First-principles data

Calculations on the (010) facet of ordered In0.8Al0.2P0.4Sb0.6 in Cm, no. 8 (6.5 Å thick) with DFT-r2SCAN yield an ionization energy of 5.1 eV. With DFT-HSE06, we obtain for Si-site Ge (4-fold site) in ZnCu4Sr2Si3 in C222, no. 21 (1 out of 9) (remark: doubtful: it includes the strain energy of another functional's geometry) a substitution energy of -0.2 eV. With r²SCAN+D3(BJ), we obtain for a sheet of Sb2STe2 in Pm, no. 6 (1-layer slab) a calculated smallest direct gap of 1.118 eV. Calculations on HfZr3WC5 in R3m with DFT-PBEsol (remark: doubtful: the cells may differ in a second way, such as a distortion that only some of them made, so their differences needn't come from the stated change) yield a density of states within about 0.4 eV of the Fermi level of 0.237 states/eV per atom. Calculations on Pt4La3Ge2 in C2/m, no. 12 with BEEF-vdW yield a density of states within about 0.2 eV of the Fermi level of 0.665 states/eV per atom. With DFT-r2SCAN, we obtain for Ti-site Pd in tausonite (strontium titanium trioxide) (1 out of 8) a lattice constant a of 3.914 Å, a mean distance from the doped site to its 6 nearest neighbours of 1.977 Å and a change in volume per atom of 0.081 %. With SevenNet-l3i5 (machine-learned potential), we obtain for the (001) facet of CoRuSi2 in P21, no. 4 (9.2 Å thick) a surface energy of 1.6 J/m2. With SevenNet-l3i5 (machine-learned potential), we obtain for Co2Ag2Cu in R3m an elastic constant C44 of 36.82 GPa, a Poisson's ratio (Hill average) of 0.352, a longitudinal speed of sound in a polycrystal of 4.750 km/s, a transverse speed of sound in a polycrystal of 2.268 km/s and an elastic Debye temperature of 314.2 K. With DFT-r2SCAN, we obtain for InPtMg in F-43m, no. 216 a density of states within about 0.2 eV of the Fermi level of 0.429 states/eV per atom and a mean Fermi velocity of 9.280 10⁵ m/s. Calculations on Ga-site Sn in Ga2Ru2LaB in P4/mmm, no. 123 (1 out of 8) with HISS yield a density of states within about 0.4 eV of the Fermi level of 0.214 states/eV per atom. Calculations on the (001) facet of Mo8W2Ta in C2/m, no. 12 (11.9 Å thick) with DFT-HSE06 yield a work function of 4.0 eV. Calculations on K2FrF3 in P-3m1, no. 164 with r²SCAN-L yield a calculated widest gap near the Fermi level of 5.557 eV and a calculated gap between filled and empty levels of 5.557 eV. Calculations on Sc substituting for Sr (site 2 of 3) in Sr3Mn2FeO9 in P3m1 (1 in 9) with r²SCAN-L (remark: doubtful: it includes the strain energy of another functional's geometry) yield a substitution energy of -0.9 eV. With DFT-r2SCAN, we obtain for O substituting for C in Cr2GaC MAX phase in P63/mmc (1 in 8) (remark: doubtful: the cells may be in different spin or electronic states, so their differences needn't come from the stated change) a substitution energy of -3.7 eV. With DFT-PBEsol, we obtain for the (11-20) facet of PbCuF6 in R-3, no. 148 (10.8 Å thick) an ionization energy of 8.2 eV. With r²SCAN+rVV10, we obtain for NaN3 in R-3m a formation energy of -0.2 eV/atom. Experimentally, it has a formation enthalpy of 0.0562 eV/atom (298.15 K). With DFT (LDA), we obtain for B-site N in Ir4Sc2Mg2B in I4/mmm, no. 139 (1 out of 4) (remark: doubtful: it includes the strain energy of another functional's geometry) a substitution energy of 0.8 eV. Calculations on the (100) surface of Bi3Sb2Te2 in C2/m (14.4 Å film) with BEEF-vdW yield a density of states within about 0.2 eV of the Fermi level of 0.337 states/eV per atom. Calculations on a neutral Te interstitial in Zr3SnTe8 in P63mc (24-atom cell) with DFT-r2SCAN yield a largest shift of a host atom of 0.961 Å. Calculations on Sn4Au19W in R3, no. 146 with DFT-r2SCAN yield a lattice constant a of 10.34 Å and a lattice constant c of 14.36 Å. With DFT-r2SCAN, we obtain for the (11-20) facet of BiAgSr in P63mc, no. 186 (9.8 Å thick) (remark: doubtful: it includes the strain energy of another functional's geometry) a surface energy of 0.7 J/m2. With r²SCAN+SOC, we obtain for Ag-site Hg in chalcopyrite silver selenogallate (1 out of 10) a calculated widest gap near the Fermi level of 0.585 eV and a calculated gap between filled and empty levels of 0.000 eV. In experiments on undoped AgGaSe2 (I-42d), the band gap is 1.7 eV (optical absorption edge). With DFT-HSE06, we obtain for a neutral Au self-interstitial in InAu12Pd3 in P4/mmm, no. 123 (32-atom cell, chemical potentials of the pure elements) (remark: doubtful: it includes the strain energy of another functional's geometry) a formation energy of 3.7 eV. With mBEEF, we obtain for a neutral Ta-on-Cu antisite defect in Cu2TaTiGe4 in P4mm, no. 99 (32-atom cell, chemical potentials of the pure elements) (remark: doubtful: it includes the strain energy of another functional's geometry) a formation energy of 1.4 eV. Calculations on a neutral missing N atom in Pd2Ca4N in I4/mmm, no. 139 (35-atom cell, chemical potentials of the pure elements) with DFT-r2SCAN yield a formation energy of 1.8 eV. With DFT-r2SCAN, we obtain for the (11-20) surface of TiMo2SiC4 in P3m1 (6.6 Å film) a mean distance to the nearest neighbour of 1.906 Å, a distance between the film's outermost nuclei of 5.404 Å and a shortest distance between two atoms of 1.789 Å. With MS0, we obtain for AgYBaSSe2 in Cmcm, no. 63 a calculated band gap of 1.9 eV. Calculations on a neutral missing Ru atom in Al2CuPt2Ru in P-4m2, no. 115 (24-atom cell, chemical potentials of the pure elements) with DFT-r2SCAN yield a formation energy of 0.2 eV. With r²SCAN+D3(BJ)-ATM, we obtain for the (110) surface of Sr2Sn3O8 in C2/m (16.7 Å film) an ionization energy of 5.7 eV. Calculations on molybdenum diarsenide in C2/m, no. 12 with MS0 yield a density of states within about 0.4 eV of the Fermi level of 0.358 states/eV per atom. Calculations on Ge-site Bi in copper germanium telluride in Cc, no. 9 (1 out of 6) with WC yield a density of states within about 0.4 eV of the Fermi level of 0.312 states/eV per atom. Calculations on In3RhIr2Mg3 in P-62m, no. 189 with r²SCAN+SOC yield a density of states within about 0.2 eV of the Fermi level of 0.384 states/eV per atom.